Calculated properties

In the lab, AlCNb2 (P63/mmc) shows a longitudinal speed of sound of 7.12 km/s (by ultrasonic pulse echo, on a polycrystal), a transverse speed of sound of 4.31 km/s (by ultrasonic pulse echo, on a polycrystal) and a Debye temperature of 577 K (polycrystal, from elastic constants, ultrasonic speeds of sound). Within AM05, AlCNb₂ MAX phase is found to have a sound velocity, longitudinal of 7.34 km/s, a shear wave velocity of 4.35 km/s and a T_Debye of 590 K.
In experiments on La3Se4 (I-43d), the Debye temperature is 195 K (calorimetric). Within r2SCAN+D4, La3Se4 [I-43d] is found to have a sound velocity, longitudinal of 4.02 km/s, a shear wave velocity of 1.99 km/s and a T_Debye of 223 K.
As measured, Dy (P63/mmc) has a longitudinal speed of sound of 3.07 km/s, a transverse speed of sound of 1.733 km/s (293 K) and a Debye temperature of 183 K (single crystal, from elastic constants, sound velocity). Within BEEF-vdW, hcp dysprosium [P6₃/mmc] is found to have a sound velocity, longitudinal of 3.00 km/s, a shear wave velocity of 1.73 km/s and a T_Debye of 181 K.
Within RPBE, Ca₃LiO₆Os [R-3c] is found to have a sound velocity, longitudinal of 5.61 km/s, a shear wave velocity of 3.17 km/s and a T_Debye of 445 K.
Measurements on TiNiSn (F-43m) find a Debye temperature of 417 K (calorimetric, low-temperature specific heat). half-Heusler titanium nickel tin was studied in vdW-DF2, where its sound velocity, longitudinal equals 5.12 km/s, its shear wave velocity equals 2.84 km/s and its T_Debye equals 355 K.
When HfNi2Sn (Fm-3m) is measured, the Debye temperature is 280 K (Heusler). Within vdW-DF-cx, full-Heusler HfNi₂Sn [Fm-3m] is found to have a sound velocity, longitudinal of 4.57 km/s, a shear wave velocity of 2.15 km/s and a T_Debye of 287 K.
Experimentally, MnB2 (P6/mmm) has a Debye temperature of 632 K (calorimetric, low-temperature specific heat). Within vdW-DF3-opt2, AlB2-type manganese diboride is found to have a sound velocity, longitudinal of 9.15 km/s, a shear wave velocity of 5.48 km/s and a T_Debye of 910 K.
Experimentally, AgGaS2 (I-42d) has a Debye temperature of 255 K (single crystal). chalcopyrite silver gallium sulfide was studied in rVV10, where its sound velocity, longitudinal equals 4.40 km/s, its shear wave velocity equals 2.01 km/s and its T_Debye equals 238 K.
In the lab, NbFeSb (F-43m) shows a Debye temperature of 375 K (polycrystal, calorimetric, C/T vs T² fit below 11 K). NbFeSb [F-43m] was studied in r2SCAN+rVV10, where its sound velocity, longitudinal equals 5.92 km/s, its shear wave velocity equals 3.24 km/s and its T_Debye equals 414 K.
Measurements on Sc (P63/mmc) find a longitudinal speed of sound of 5.57 km/s (polycrystal, transducer transit time), a transverse speed of sound of 3.07 km/s and a Debye temperature of 360 K (calorimetric, low-temperature limit). Within revPBE, hcp scandium is found to have a sound velocity, longitudinal of 5.56 km/s, a shear wave velocity of 3.15 km/s and a T_Debye of 354 K.
In the lab, Sb2Se3 (Pnma) shows a Debye temperature of 240 K (orthorhombic). Within optB88-vdW, orthorhombic antimony selenide [Pnma] is found to have a sound velocity, longitudinal of 2.68 km/s, a shear wave velocity of 1.40 km/s and a T_Debye of 146 K.
Experimentally, HfRh3 (Pm-3m) has a Debye temperature of 400 K (calorimetric, annealed 3 h at 1700 C). L12 HfRh₃ was studied in r2SCAN+D4, where its sound velocity, longitudinal equals 5.55 km/s, its shear wave velocity equals 3.08 km/s and its T_Debye equals 413 K.
Measurements on CeCo3B2 (P6/mmm) find a Debye temperature of 278 K (calorimetric, specific heat). CeCo3B2 [P6/mmm] was studied in DFT-r2SCAN, where its sound velocity, longitudinal equals 6.58 km/s, its shear wave velocity equals 3.83 km/s and its T_Debye equals 568 K.
Measurements on BP (F-43m) find a Debye temperature of 985 K. cubic boron phosphide was studied in r2SCAN+D4, where its sound velocity, longitudinal equals 11.6 km/s, its shear wave velocity equals 7.66 km/s and its T_Debye equals 1102 K.
In experiments on CsI (Pm-3m), the longitudinal speed of sound is 2.225 km/s (CsCl type, 286 K, Hill average from single-crystal constants, ultrasonic pulse), the transverse speed of sound is 1.276 km/s (CsCl type, 286 K, Hill average of single-crystal elastic constants, ultrasonic pulse) and the Debye temperature is 126.2 K (CsCl structure, from elastic constants, near 0 K). Within optB86b-vdW, B2 cesium iodide is found to have a sound velocity, longitudinal of 2.35 km/s, a shear wave velocity of 1.38 km/s and a T_Debye of 127 K.
Experimentally, Ti2CS (P63/mmc) has a longitudinal speed of sound of 8.2 km/s (hexagonal 211 MAX phase, ceramic, 300 K, ultrasonic echo-pulse), a transverse speed of sound of 5248 m/s (polycrystal) and a Debye temperature of 765 K (hexagonal 211 MAX phase, ceramic, calorimetric, specific heat). Ti2CS [P63/mmc] was studied in DFT-PBE, where its sound velocity, longitudinal equals 8.78 km/s, its shear wave velocity equals 5.36 km/s and its T_Debye equals 758 K.